First-principles data

As measured, CsLiMoO4 (F-43m) has an optical gap of 4.2 eV (single crystal, optical absorption edge). When cubic cesium lithium molybdate is calculated with HSE, the computed least direct gap is 6.12 eV and the computed band gap with spin-orbit coupling is 5.98 eV. When K2CaTiO4 (space group Pmn21) is calculated with HSE, the computed least direct gap is 5.08 eV and the computed band gap with spin-orbit coupling is 5.03 eV. When Ag2GeHgS2Te2 (space group C2) is calculated with HSE, the computed least direct gap is 0.86 eV, the computed band gap with spin-orbit coupling is 0.72 eV and the computed least direct gap with spin-orbit coupling is 0.74 eV. We ran HSE on GdSe3TlZn (space group Cmcm) and found that its computed least direct gap is 2.73 eV and its computed band gap with spin-orbit coupling is 2.58 eV. We ran HSE on PdPtS2 (space group Pmmm) and found that its computed least direct gap is 1.20 eV, its computed band gap with spin-orbit coupling is 0.96 eV and its computed least direct gap with spin-orbit coupling is 1.11 eV. Measurements on V2O5 (Pmmn) find a smallest direct gap of 2.3 eV (powder, diffuse reflectance) and a band gap of 2.1 eV. We ran HSE on V2O5 (space group Fdd2) and found that its computed least direct gap is 4.36 eV and its computed band gap with spin-orbit coupling is 4.34 eV. We ran r²SCAN+U+rVV10 on Br8Mn3V (space group R-3m) and found that its computed least direct gap is 3.10 eV. We ran HSE on HgZnF6 (space group P-1) and found that its computed least direct gap is 0.75 eV, its computed band gap with spin-orbit coupling is 0.50 eV and its computed least direct gap with spin-orbit coupling is 0.80 eV. We ran r²SCAN+rVV10 on Br12CSc7 (space group R3) and found that its computed least direct gap is 0.15 eV. We ran HSE on ordered Sn0.5Ge0.5Se (space group R3m) and found that its computed least direct gap is 1.40 eV, its computed band gap with spin-orbit coupling is 0.12 eV and its computed least direct gap with spin-orbit coupling is 1.22 eV. We ran HSE on Ca2Fe2O7 (space group Imma) and found that its computed least direct gap is 0.36 eV. We ran HSE on S3SnTl4 (space group P4/ncc) and found that its computed least direct gap is 0.88 eV, its computed band gap with spin-orbit coupling is 0.67 eV and its computed least direct gap with spin-orbit coupling is 0.75 eV. When Na2MnSnCl6 (space group R3) is calculated with HSE, the computed least direct gap is 4.33 eV and the computed band gap with spin-orbit coupling is 4.12 eV. We ran HSE on BiCs2O8PW (space group Ibca) and found that its computed least direct gap is 5.48 eV, its computed band gap with spin-orbit coupling is 4.66 eV and its computed least direct gap with spin-orbit coupling is 4.73 eV. We ran HSE on Tl2CdSnS4 (space group I-42m) and found that its computed least direct gap is 1.44 eV, its computed band gap with spin-orbit coupling is 1.22 eV and its computed least direct gap with spin-orbit coupling is 1.22 eV. We ran HSE on La2Mg3P6Si (space group Pnma) and found that its computed least direct gap is 0.67 eV and its computed band gap with spin-orbit coupling is 0.63 eV. We ran HSE on Ag2BaCuO8V2 (space group P-1) and found that its computed least direct gap is 3.11 eV. When RbCuCl4 (space group P21/c) is calculated with r²SCAN+rVV10, the computed least direct gap is 1.00 eV. We ran HSE on C14H8Cl2 (space group P-1) and found that its computed least direct gap is 2.35 eV and its computed band gap with spin-orbit coupling is 2.26 eV. We ran HSE on Cs2Ce2S5 (space group Cmce) and found that its computed least direct gap is 1.46 eV, its computed band gap with spin-orbit coupling is 1.29 eV and its computed least direct gap with spin-orbit coupling is 1.29 eV. When Cs2ZnGe2O6 (space group C2221) is calculated with HSE, the computed least direct gap is 4.91 eV and the computed band gap with spin-orbit coupling is 4.91 eV. We ran HSE on CaPbS4Sr2 (space group P2/m) and found that its computed least direct gap is 3.25 eV, its computed band gap with spin-orbit coupling is 2.81 eV and its computed least direct gap with spin-orbit coupling is 2.89 eV. When CuFeH6Li3 (space group R-3m) is calculated with HSE, the computed least direct gap is 3.53 eV and the computed band gap with spin-orbit coupling is 3.28 eV. We ran HSE on C14H8N2O8 (space group P-1) and found that its computed least direct gap is 3.57 eV and its computed band gap with spin-orbit coupling is 3.53 eV.